DFT results

Formula, Space group, Case, Functional, Remark, Result, measured
Be, Pnma, -, r²SCAN, -, shear modulus 125 GPa; Young's modulus 280 GPa, "Be (P63/mmc): shear modulus 147 GPa (isotropic); Be (hcp, P63/mmc): Young's modulus 290 GPa"
rhombohedral lutetium titanium oxide LuTiO₃, R32, -, r²SCAN, -, volume 12.1 Å³ per atom, -
Ba2CuOsO6, I4/mmm, -, r²SCAN, -, volume 13.3 Å³ per atom, -
EuBiO3, P4/nmm, -, r2SCAN+rVV10, the magnetic order is undecided, largest atomic moment 5.94 μB; magnetisation 0.87 T; size of the spin polarisation at Fermi level 84 %; lead of parallel spins over the best other order 0.0 meV per magnetic atom, -
triclinic iron(II) pyroborate, P-1, -, r²SCAN, -, largest atomic moment 3.37 μB, -
rhombohedral cesium silver bismuth arsenide Cs₃Ag₃BiAs, R3m, -, r2SCAN+rVV10, -, shear modulus 7.5 GPa; Young's modulus 19.9 GPa, -
tetragonal rubidium lithium scandium iodide Rb₂LiScI₆, I4/m, -, r2SCAN+rVV10, -, volume 38.1 Å³ per atom, -
cubic germanium, I-43d, -, GGA-PBE, -, energy of formation 0.23 eV per atom, -
spinel cadmium aluminum oxide, Fd-3m, -, r2SCAN+rVV10, -, shear modulus 71 GPa; Young's modulus 189 GPa, -
Fe₂AlB₂ MAB phase, -, transition: Curie, "PBE linear response, Monte Carlo", -, Curie temperature by linear response 413 K, "Curie temperature 280 K (from an Arrott plot, on a polycrystal)"
orthorhombic Rb₂Cr₃Te₂S₂, Fmm2, -, r2SCAN+rVV10, the magnetic order is undecided, largest atomic moment 3.31 μB; magnetisation 0.00 T; lead of parallel spins over the best other order -220 meV per magnetic atom, -
tetragonal Zr₅NbSn₂ intermetallic, P-4m2, -, r²SCAN, the magnetic order is undecided, largest atomic moment 0.25 μB; magnetisation 0.14 T; size of the spin polarisation at Fermi level 10 %; lead of parallel spins over the best other order 4 meV per magnetic atom, -
tetragonal Np₂Pd₂In intermetallic, P4/mbm, -, GGA-PBE, -, volume 22.6 Å³ per atom, -
tetragonal Rb₃Mn₂CAs₂, I4/mmm, -, r²SCAN, -, energy of formation -0.43 eV per atom, -
rhombohedral gallium chromium oxide GaCrO₃, R3c, -, r2SCAN+rVV10, -, net moment 0.60 μB per atom, -
orthorhombic thorium iridium boride ThIr₂B₂, Fddd, -, GGA-PBEsol, -, density 14.29 g/cm³; states at Fermi level 0.51 per eV per atom, -
tetragonal zinc aluminum tin nitride ZnAl₂SnN₄, I-42m, -, r²SCAN, -, calculated band gap 2.06 eV, -
monoclinic HfTa₂O₆F₂, Cm, -, r²SCAN, -, net moment 0.00 μB per atom, -
rhombohedral cesium gold antimonide Cs₃Au₃Sb₂, R-3m, -, GGA-PBE, -, net moment 0.00 μB per atom, -
wurtzite-stannite Cu₂MgSiS₄, -, -, HSE, -, calculated least direct gap 3.07 eV, band gap 3.2 eV (orthorhombic)
monoclinic cadmium indium tantalum oxide Cd₂InTaO₆, P2₁/c, -, HSE, -, volume 12.2 Å³ per atom, -
tetragonal Be₄AlPS₄, I-4, -, r²SCAN, -, density 2.36 g/cm³; cohesive energy 4.42 eV/atom, -
monoclinic beryllium chromium fluoride Be₂CrF₆, C2/c, -, r2SCAN+rVV10, -, net moment 0.00 μB per atom, -
hexagonal radium barium chloride RaBa₂Cl₆, P-6, -, r2SCAN0, -, calculated band gap 6.92 eV, -
NaLiSi2O5, Pc, -, r²SCAN, -, calculated least direct gap 5.78 eV, -
triclinic Ba₅O(O₂)₃(OH)₂, P1, -, r²SCAN, -, volume 16.0 Å³ per atom, -
orthorhombic nickel platinum silicide NiPtSi, Pnma, -, r²SCAN, -, shear modulus 62.8 GPa; Young's modulus 172 GPa, -
SrCd2I6, P-3m1, -, HSE, -, calculated band gap 3.27 eV, -
monoclinic vanadium(IV) oxide, P2₁/c, "double counting: fixed, kelvin: 600", PBEsol+DMFT at 600 K with a fixed double counting, -, "magnetic ions' share of the states at the poorer edge of the gap by DMFT, taken as 0 if there is no gap or a wide band sets it 0.0 %", -
tetragonal manganese platinum arsenide MnPt₅As, P4/mmm, -, r²SCAN, -, energy of formation -0.43 eV per atom, -
rhombohedral calcium molybdenum oxide Ca₃MoO₆, R-3, -, HSE, -, calculated band gap 4.02 eV, -
CdB2O4, Pca21, -, r2SCANh, -, calculated least direct gap 4.93 eV; density 4.43 g/cm³, -